Computed values

Formula  Space group  System  Functional  Remark  Result  experimental value
AgCo2GaF8  Cmmm  -  vdW-DF2  not the ground state; doubtful  theoretical largest spacing between adjacent energy levels near the Fermi level 0.600 eV  -
HfSnGe2O8  Imm2  (010) facet, 9.9 Å film  r²SCAN  -  ionisation energy 7.36 eV  -
Y5AuCu4  P4/mmm  (110) facet, 9.8 Å film  HSEsol  doubtful: it includes the strain energy of another functional's geometry  surface energy per unit area 1.19 J/m2  -
Cu2Zn3  Fdd2  (100) facet, 4.3 Å film  GGA-PBEsol  -  work function φ 4.63 eV  -
zinc indium selenide  P-42m  -  GGA-PBEsol  -  elastic stiffness c44 29.37 GPa; νH 0.276; isotropic aggregate VP 3.471 km s⁻¹; polycrystalline shear wave velocity 1.931 km s⁻¹; Debye characteristic temperature from elastic data 214.6 K  -
boron monophosphide  P63/mmc  -  rev-vdW-DF2  -  atomic volume 17.3 Å^3/atom  BP (F-43m): volume = 11.77 Å³/atom (diffraction)
Bi2Ge2O7  C2/m  -  SevenNet-l3i5 (machine-learned potential)  -  atomic volume 15.5 Å^3/atom  -
phosphorus(V) bromide  Pbcm  (001) facet, 8.4 Å film  r²SCAN  -  ionisation energy 6.31 eV  -
ZrTa2Ir2Ga2  R-3m  (10-11) surface, 7.4 Å film  LDA  -  work function φ 4.50 eV  -
Ga5AlN3As3  P31m  (10-10) facet, 5.3 Å film  vdW-DF-cx  -  ionisation energy 5.08 eV  -
TiMo2Al2  P4/mbm  neutral aluminum vacancy defect (Vac_{Al}), 30-atom cell, from the pure elements  r2SCAN+SOC  -  defect formation enthalpy ΔHf 3.21 eV  -
Ag2HgSiSSe3  Cm  Br substituting for S, 1 in 4  r2SCAN+D3(BJ)  -  theoretical largest spacing between adjacent energy levels near the Fermi level 0.402 eV; theoretical E_LUMO − E_HOMO 0.000 eV  -